formula & symmetry & system & method & CBM depth below vacuum [eV] & experimental value \\
\hline
alpha-Sn & Fd-3m & (110) surface, 9.4 Å film, hydrogen-capped & PBE & 4.33 & - \\
cuprite Cu$_{2}$O(111) surface & - & 5.0 Å thick & HSE03 & 4.19 & Cu2O (cuprite, Pn-3m): electron affinity = 3.1 eV (300 K, approximate value) \\
güggenite (MgCu$_{2}$O$_{3}$) & - & (100) face, 8.1 Å thick & PBEsol & 4.51 & - \\
monoclinic InSe & C2/m & sheet, 2 layers & PBE+D3 & 4.01 & InSe (layered, R3m): electron affinity = 4.45 eV (few layers) \\
Mg2Zn3S5 & R3m & (11-20) surface, 3.9 Å film & PBEsol & 3.28 & - \\
hessite (Ag$_{2}$Te) & - & (001) face, 11.4 Å thick & r2SCAN & 4.16 & - \\
Bi$_{2}$Te$_{3}$ & R$\bar{3}$m & sheet, 2 ML & PBE+D3(BJ) & 4.39 & Bi2Te3 (R-3m): electron affinity = 5.2 eV \\
BiSbTe$_{3}$ & R$\bar{3}$m & sheet, 3 ML & PBE+D3(BJ) & 4.37 & - \\